Computed values

With GGA-PBEsol, we obtain for Ba1 O6 Sn1 Ti2 in Imm2, No. 44 a density of 5.836 g/cm³, an avg. NN distance r_NN of 1.988 angstrom, a cell parameter a of 5.659 angstrom, a unit-cell edge length b of 7.788 angstrom, a c lattice constant of 5.782 angstrom and an average of the 12 shortest interatomic distances from the Sn site of 2.839 angstrom. With GGA-PBEsol, we obtain for a 2D slab of Te2 Zr1 (uniaxial ε = +0.5% along the shortest lattice translation) a min. optical phonon freq. at Γ (imag. as negative) of 97.64 1/cm. With GGA-PBEsol, we obtain for Se1 Te1 Zn2 in R3m, No. 160 (ε_biax = +1.2% in the (0001) plane) (remark: doubtful) an average in-plane stress (tensile positive) of 1.283 GPa. With GGA-PBE, we obtain for Hg2 Se1 Te3 Zn2 in Pm, No. 6 a minimum first-shell distance around Zn of 2.482 angstrom and a distance from Zn to its farthest first-shell neighbor of 2.727 angstrom. With MACE-MPA-0 (machine-learned potential), we obtain for Li2 Nb1 O6 Ta1 in P4/m, No. 83 a G_H of 92.70 GPa, an E_VRH of 227.9 GPa, a second-order elastic constant C11 of 223.2 GPa, a second-order elastic constant C12 of 96.18 GPa, a second-order elastic constant C13 of 57.44 GPa and a second-order elastic constant C33 of 423.1 GPa. Calculations on Nb1 O10 Ta1 V2 in Pm, No. 6 (+2.4% (100) biaxial strain, out-of-plane dimension fixed) with GGA-PBEsol (remark: without LO-TO splitting) yield a maximum zone-center phonon frequency (no LO-TO splitting) of 925 1/cm. With GGA-PBEsol, we obtain for Cl3 Cs2 Ge1 I3 in R3m, No. 160 (uniaxial strain ∥ [0001]: -0.75%) a calculated smallest direct gap of 0.226 eV. Calculations on C5 Si4 Sn1 in P3m1, No. 156 with DFT-LDA yield a calculated smallest direct gap of 2.402 eV. Calculations on Mn3Fe3Cd2 in P-6m2 with PET-OMat-S (machine-learned potential) yield a formation enthalpy of 0.34 eV/atom. Calculations on C5 Ge2 Pb3 Si4 in Cm, No. 8 (lattice parameters set to Sn3Si4C5Ge2 values) with SCAN yield a calculated electronic band gap of 0.00 eV. Calculations on NiCo2Si2 in P3m1 (on the lattice of NiCo2Ge2) with DFT-LDA yield a calculated electronic band gap of 0.00 eV. With PBE0, we obtain for TiO2 in P3121 (+1% uniaxial strain along [11-20]) a calculated electronic band gap of 5.82 eV. When unstrained TiO2 (phase not stated) is measured, the band gap is 3.0 eV (298 K). Calculations on ilmenite-type ZnSnO3 in R-3 with rigid-ion Morse (force field) yield a G_H of 58.51 GPa, an E_VRH of 155.2 GPa, a second-order elastic constant C11 of 289.8 GPa, a second-order elastic constant C12 of 114.1 GPa, a second-order elastic constant C13 of 78.78 GPa and a second-order elastic constant C33 of 232.1 GPa. Calculations on Al1 Ga2 O6 Sc1 in Cm, No. 8 (under an applied pressure of 10 GPa) with HSE06 hybrid DFT yield a calculated smallest direct gap of 5.086 eV. Calculations on cubic BaZrO3 in Pm-3m (+2.4% uniaxial strain along [111], other dimensions held) with DFT-LDA yield an avg. NN distance r_NN of 2.266 angstrom, a minimum first-shell distance around Ba of 2.942 angstrom and a distance from Ba to its farthest first-shell neighbor of 2.989 angstrom. Calculations on SnWO5 in Cm (at 10 GPa) with GGA-PBEsol (remark: doubtful) yield a harmonic mean of the directional hole effective masses of 5.006 m0. With GGA-PBE, we obtain for Mg1 P2 Si1 in Pna2_1, No. 33 a mean atomic volume of 21.3 Å^3/atom. As measured, Mg1 P2 Si1 (I-42d) has a volume of 20.65 Å³/atom (diffraction). Calculations on Co1 Cu1 in P-6m2, No. 187 with WC yield a density of states within about 0.2 eV of the Fermi energy of 1.032 states/eV per atom, a mean magnitude of the group velocity on the Fermi surface of 3.141 10⁵ m/s, a spin polarization near the Fermi level of -66.56 % and a largest single-site spin moment (m_max) of 1.562 μ_B. With PW91, we obtain for Au2 C1 Na4 Te1 in Amm2, No. 38 a formation enthalpy of -0.08 eV/atom. Calculations on Ga1 In3 S2 Se2 in P3m1, No. 156 with PBE+D3(BJ) yield a second-order elastic constant C13 of 13.27 GPa, a second-order elastic constant C33 of 34.46 GPa and a second-order elastic constant C44 of 9.79 GPa. With r2SCAN+rVV10, we obtain for In2 S4 Zn1 in P6_3mc, No. 186 (uniaxial strain ∥ [1-100]: -3%) (remark: without LO-TO splitting) a maximum zone-center phonon frequency (no LO-TO splitting) of 387 1/cm. With PW91, we obtain for cubic SrTiO3 in Pm-3m (remark: doubtful) a harmonic mean of the directional hole effective masses of 1.179 m0. With DFT-LDA, we obtain for ZnGa2SiO6 in I4/m a formation enthalpy of -1.87 eV/atom. Calculations on Ag1 Se2 Tl1 in R-3m, No. 166 with vdW-DF-cx (remark: doubtful: it includes the strain energy of another functional's geometry) yield a total-energy difference E − E_P3m1 of -103.9 meV per atom. With HSE06 hybrid DFT, we obtain for Al1 Bi2 O6 Sc1 in R3, No. 146 a calculated smallest direct gap of 4.268 eV. With HSE06 hybrid DFT, we obtain for a 2D slab of Bi1 S3 Sb1 (remark: doubtful) a valence band maximum below the vacuum level of 6.40 eV. Calculations on TaTi5C4Si2 in P-3m1 with PET-OMat-S (machine-learned potential) yield a min. optical phonon freq. at Γ (imag. as negative) of 73.16 1/cm. With PW91, we obtain for a 2D slab of Cu1 I2 O2 Sr2 (remark: doubtful) a density of states within about 0.2 eV of the Fermi energy of 0.144 states/eV per atom. With GGA-PBEsol, we obtain for Br3 Cl3 Os1 Tl2 in Fmm2, No. 42 (ε_biax = +2.4% in the (001) plane) a cell parameter a of 9.837 angstrom, a unit-cell edge length b of 10.30 angstrom, a c lattice constant of 9.654 angstrom, a density of 6.420 g/cm³, an avg. NN distance r_NN of 2.614 angstrom and a minimum first-shell distance around Os of 2.313 angstrom. With HSEsol, we obtain for TaVO5 in P21/m a calculated electronic band gap of 2.93 eV. Calculations on InGa2AlS6 in R3 with HSE06@PBE yield a calculated smallest direct gap of 2.318 eV. With GGA-PBE, we obtain for Ca1 Pb2 in P6_3/mmc, No. 194 (ε_biax = -3% in the (0001) plane) a calculated electronic band gap of 0.00 eV.